According to HSE12, monoclinic Cl4 Se1 Te3 Zr2 (space group Cm, monoclinic) has a computed electronic band gap of 1.16 eV.

At the HSE level, tetragonal Co1 H2 Ti2 (space group I4/mmm, tetragonal) shows a near-Fermi-level density of states (DOS, window half-width ≈ 0.2 eV) of 0.318 states/eV per atom, a spin polarisation in the vicinity of the Fermi level of 54.40 % and a largest single-site spin moment (m<sub>max</sub>) of 1.778 μ_B.

At the HSE level, tetragonal Nb1 Pd1 Zr2 (space group P4/mmm, tetragonal) (remark: doubtful: it includes the strain energy of another functional's geometry) shows a heat of formation of -0.37 eV atom⁻¹.

At the GGA-PBEsol level, tetragonal F5 In1 K2 (space group P4/mmm, tetragonal) (remark: doubtful) shows a directionally averaged hole effective mass (harmonic mean) of 3.752 mₑ.

At the r²SCAN-L level, tetragonal Al4 As3 P1 (space group P-4m2, tetragonal) shows a V/N of 22.2 A^3/atom.

According to PBEsol+DMFT, A15 V<sub>3</sub>Si (-0.8% uniaxial strain along [111]) has a largest local d moment surviving at long times in the paramagnet of 0.282 μ_B, an instantaneous d-shell moment (maximum over sites) of 1.872 μ_B and a m*/m<sub>band</sub> of 1.296.

According to LDA+U, Fr5CuO2Te (space group P4/mmm) has a V/N of 36.3 A^3/atom.

According to mBJ, cubic Ba2 O6 Pt1 Zr1 (space group Fm-3m, cubic) (remark: doubtful) has a directionally averaged hole effective mass (harmonic mean) of 2.333 mₑ.

At the PBEsol+SOC level, rhombohedral Ni1 Pt1 (space group R-3m, rhombohedral) shows a net magnetization of 0.46 μ_B/atom. In the lab, Ni0.5Pt0.5 (alloy, Fm-3m) shows a saturation moment per atom of 0.22 μB (average moment per atom).

According to PET-OMAD-S (machine-learned potential), trigonal C4 Hf1 Si2 W1 (space group P3m1, trigonal) has a wavenumber of the lowest-lying optical phonon at the Brillouin zone centre (negative if imaginary) of 63.35 cm-1.

At the WC level, Mg2CdO3 (space group P4/nmm) (on the lattice of Mg2ZnO3) shows a computed electronic band gap of 1.14 eV.

According to r²SCAN, monoclinic Br2 Cl4 K1 Na1 Te1 (space group C2, monoclinic) has a theoretical density of 2.751 g/cm3, a nearest-neighbor distance averaged over all atoms of 2.684 angstrom, a length of lattice vector a of 7.147 angstrom, a lattice constant b of 12.12 angstrom, a cell length c of 6.852 angstrom and a β (conventional cell) of 92.46 degrees.

At the GGA-PBEsol level, trigonal Cd1 Hg1 S8 Zn6 (space group P3m1, trigonal) (remark: without LO-TO splitting) shows a maximum zone-center phonon frequency (no LO-TO splitting) of 343 cm-1.

At the MVS level, tetragonal Al1 Se1 Zr1 (space group P4/nmm, tetragonal) shows a near-Fermi-level density of states (DOS, window half-width ≈ 0.2 eV) of 0.446 states/eV per atom.

According to r²SCAN+D3(BJ), AcF2I (space group P-3m1) (-0.8% uniaxial strain along [1-100]) (remark: without LO-TO splitting) has a maximum zone-center phonon frequency (no LO-TO splitting) of 334 cm-1.

At the PET-OMAD-S (machine-learned potential) level, tetragonal In2 Mg1 Se4 (space group P-42m, tetragonal) (remark: without LO-TO splitting) shows a maximum zone-center phonon frequency (no LO-TO splitting) of 289 cm-1.

At the PET-MAD-S 1.6 (machine-learned potential) level, AlB2-type MgB<sub>2</sub> shows a heat of formation of -0.20 eV atom⁻¹. Experiment gives MgB2 (P6/mmm) a formation enthalpy of -51.5 kJ/mol, or -0.178 eV/atom (calorimetry).

According to GGA-PBEsol, Au2HPS4 (space group P1) has a static ε<sub>r</sub> of 7.7.

According to DFT-LDA, trigonal Se2 Sr3 Te1 (space group P-3m1, trigonal) has an electron band mass of 0.35 mₑ.

At the DFT-LDA level, In2Ga3As5 (space group Imm2) (remark: doubtful: it includes the strain energy of another functional's geometry) shows a heat of formation of -0.25 eV atom⁻¹.

At the r²SCAN+rVV10 level, hexagonal Mo1 Te2 (space group P-6m2, hexagonal) (+2% biaxial strain in the (0001) plane) shows a computed minimum direct band gap of 0.990 eV. When unstrained Mo1 Te2 (P63/mmc) is measured, the smallest direct gap is 1.03 eV (room-temperature photoluminescence).

At the GGA-PBEsol level, orthorhombic Cd2 Mg1 S2 Se1 (space group Imm2, orthorhombic) (at 3 GPa) shows a V/N of 23.9 A^3/atom.

According to PET-MAD-S 1.6 (machine-learned potential), monoclinic As1 P3 Sr6 (space group Cm, monoclinic) (remark: doubtful: it relaxed to a cell whose proportions differ from the given one's by over 8%) has a transverse elastic wave velocity in the polycrystal of 2.198 km/s and an elastic Debye temperature θ<sub>D</sub> of 230.1 K.

According to PET-MAD-S 1.6 (machine-learned potential), rhombohedral Ga4 N3 P1 (space group R3m, rhombohedral) has a heat of formation of -0.44 eV atom⁻¹.

According to GGA-PBEsol, tetragonal Ga1 O2 S1 Sb1 (space group P4mm, tetragonal) has a static ε<sub>r</sub> of 87.8.

According to HSE, cubic Co2 Ge1 Mn1 (space group Fm-3m, cubic) (at 10 GPa) has a near-Fermi-level density of states (DOS, window half-width ≈ 0.2 eV) of 0.286 states/eV per atom, a spin polarisation in the vicinity of the Fermi level of 16.71 % and a largest single-site spin moment (m<sub>max</sub>) of 3.536 μ_B. Experimentally, Co2 Ge1 Mn1 (L21, Fm-3m) at ambient pressure has an ordered moment of 3.6 μB (for Mn).

According to Stillinger-Weber (force field), CdZn3Se3Te (space group Cm) (+1.5% uniaxial strain along [001]) has a strain energy per atom of 1.488 meV per atom and a uniaxial stress (tension positive) of 1.245 GPa.

According to MACE-MPA-0 (machine-learned potential), tetragonal Ag1 Cu2 Ga1 (space group P4/mmm, tetragonal) (on the lattice of RhCu2Ga) has a wavenumber of the lowest-lying optical phonon at the Brillouin zone centre (negative if imaginary) of 92.00 cm-1.

At the HSE level, rhombohedral Br1 Ca4 H1 N2 (space group R-3m, rhombohedral) shows a computed electronic band gap of 3.25 eV.

According to WC, TeSe3O12 (space group P2) (+4.5% shear strain between [001] and [010]) has a computed electronic band gap of 1.03 eV.

At the LDA (VWN) level, cubic As1 Ba2 Lu1 O6 (space group Fm-3m, cubic) shows a computed electronic band gap of 3.00 eV.

At the GGA-PBEsol level, hexagonal Nb1 Pt1 Si1 (space group P6<sub>3</sub>mc, hexagonal) shows a near-Fermi-level density of states (DOS, window half-width ≈ 0.2 eV) of 0.662 states/eV per atom, a shear modulus (VRH average) of 66.65 GPa, an E<sub>VRH</sub> of 180.2 GPa, a stiffness matrix element C11 of 345.9 GPa, a stiffness matrix element C12 of 214.9 GPa and a stiffness matrix element C13 of 155.3 GPa.